DFT results

band alignment in G0W0 (on r2SCAN's bands) predicts that a (101) slab of NaMg2AlTe4 (I-42m) (against: water) (remark: about 0.3 eV less on a face of like energy) has a margin for making hydrogen at pH 7 by G0W0 of 1.08 eV and a limiting margin for splitting neutral water by G0W0 at the most stable face of 1.08 eV.
r2SCAN meta-GGA predicts that CaYZrSb3 (Imm2) has a formation energy of -1.09 eV per atom.
HSE06 hybrid DFT gives LaTa2VO9 (Pna2_1) a calculated least direct gap of 3.44 eV.
r2SCAN+U predicts that Tl2V3O8 (P4bm) has a volume of 16.7 Å³ per atom.
r2SCAN, from the Fermi surface predicts that HfCo2Si2 (I4/mmm) has a mean plasma frequency of 4.50 eV.
r2SCAN meta-GGA gives Pd6B (Pmn2_1) a magnetic moment of 0.00 μB per atom.
r2SCAN meta-GGA predicts that cubic antiperovskite MgNi3C has a volume of 10.8 Å³ per atom.
r2SCAN+rVV10 gives W3SeF16 (P-1) a calculated least direct gap of 1.23 eV.
r2SCAN meta-GGA predicts that NiAs2O4 (P4_2/mbc) has a calculated band gap of 2.54 eV.
r2SCAN meta-GGA gives a (100) slab of Ti5CoSb2 (I4/mcm) a surface energy of 1.19 J/m².
r2SCAN meta-GGA gives HfNi (Pnma) a mean energy of a set of vacancies of 2.17 eV.
r2SCAN meta-GGA gives a (010) slab of Ta2Nb4AuBi (Cmcm) an adsorption energy of whole H2O in r2SCAN of -0.20 eV.
HSE06 hybrid DFT predicts that NaLi5Ga7AlSb2Te12 (P1) has a calculated band gap with spin-orbit coupling of 1.76 eV.
Slack's formula on r2SCAN+U's elastic constants gives Ca2Cu6Pt7AuO24 (P-1) a lattice thermal conductivity at 300 K by Slack's formula of 2.4 W/(m K).
r2SCAN meta-GGA gives a neutral cobalt vacancy (VCo) in L10 CoPt a change of the net moment by a vacancy of -1.92 μB.
r2SCAN meta-GGA predicts that GdSc15O24 (P1) has a shear modulus of 78 GPa and a Young's modulus of 203 GPa.
r2SCAN meta-GGA predicts that a (11-21) slab of B5O3N3 (P-62m) (remark: may be polar) has a surface energy of 1.88 J/m².
r2SCAN meta-GGA predicts that Li2HfN2 (P-3m1) has a volume of 9.9 Å³ per atom.
r2SCAN meta-GGA gives Na3Zn2SbO6 (C2/m) a binding energy of a hydrogen-like donor of 61.86 meV, an orbital radius of a hydrogen-like donor of 11.5 Å and a static permittivity that screens a point charge of 10.1.
RPA, on RPBE's structures predicts that a (10-11) slab of KAg2Au3 (P6/mmm) (sites: 2) (remark: relaxed again to a volume 8% larger than its try's) has an adsorption energy of CO in the RPA of -0.27 eV.
r2SCAN meta-GGA gives Mg9HgAl4Se16 (C2) a formation energy of -1.23 eV per atom.
r2SCAN meta-GGA gives a (001) slab of K3Cu2Au11 (C2/m) a surface energy of 0.47 J/m².
Experimentally, MgSiP2 (I-42d) has a band gap of 2.2 eV. HSE06 hybrid DFT gives magnesium silicon phosphide (MgSiP2) (Pna2_1) a calculated band gap of 2.54 eV.
r2SCAN meta-GGA predicts that La4Zn2O (I4/mmm) has a density of 6.18 g/cm³, an energy above competing phases of 40 meV/atom, a cohesive energy of 4.11 eV/atom and a states at Fermi level of 0.41 per eV per atom.